First-principles data

We ran optB86b-vdW on Ca2Ir3O8 (R-3m) (remark: doubtful: the average over energy may be far from the value at the Fermi level itself, and can even change the other way) and found that its electronic density of states near the Fermi level (within about 0.4 eV) is 0.496 states/eV per atom. When the (100) surface of cesium scandium fluoride CsScF4 (I-4m2, #119) (4.1 Å film) is calculated with PET-OMAD-S (machine-learned potential), the surface energy σ is 0.08 J m-2. We ran PBE on the (0001) surface of YGa3 (P63/mmc) (9.0 Å film) and found that its work function is 3.61 eV. We ran MACE-MPA-0 (machine-learned potential) on the yttrium niobium oxide Y3NbO7 (Cmcm, #63) and found that its Voigt–Reuss–Hill shear modulus is 83.91 GPa, its isotropic Young's modulus in the Voigt–Reuss–Hill (VRH) scheme is 214.0 GPa, its highest Γ-point phonon frequency of the simulation cell is 799.8 cm⁻¹, its ν (Hill average) is 0.275, its polycrystalline longitudinal sound velocity is 7.188 km s⁻¹ and its transverse acoustic velocity v_T in polycrystalline form is 4.005 km s⁻¹. Experimentally, Y3NbO7 (Fm-3m) has a Young's modulus of 236 GPa. We ran PW91 on Na2Li (P-3m1) and found that its electronic density of states near the Fermi level (within about 0.4 eV) is 0.474 states/eV per atom. We ran r2SCAN on the (001) surface of scheelite-type AgIO4 (8.8 Å film) and found that its ionisation energy is 7.39 eV. We ran AM05 on tetragonal perovskite AgCsF3 and found that its computed VBM–CBM gap is 0.00 eV. When the calcium lead fluoride CaPbF4 (R-3m, #166) (under -1% of biaxial strain in the (0001) plane ({111} on the underlying cubic axes)) is calculated with PBEsol, the computed largest E_g near the Fermi energy is 4.442 eV and the computed electronic gap between occupied and empty levels is 4.442 eV. We ran PBEsol on the (001) surface of vanadium dioxide(R) (7.0 Å film) and found that its nearest-neighbor distance averaged over all atoms is 1.821 Å, its vertical distance between the film's topmost and bottommost nuclei is 5.597 Å and its smallest interatomic separation is 1.761 Å. We ran HSE06@PBE on the (010) surface of M'-yttrium tantalate (P2/c, #13) (16.3 Å film) and found that its computed VBM–CBM gap is 6.03 eV. Measurements on YTaO4 (P2/c) find an optical gap of 5.1 eV (at an unstated temperature, from absorption and luminescence, on a powder). When Zn substituting for Al in scandium aluminum arsenide ScAlAs2 (R-3m, #166) (1 in 7) is calculated with vdW-DF (remark: doubtful: it includes the strain energy of another functional's geometry), the substitutional energy is 0.59 eV. When the tantalum titanium phosphide TaTiP2 (P4/mmm, #123) is calculated with SevenNet-0 (machine-learned potential), the average volume per atom is 15.6 Å³/atom.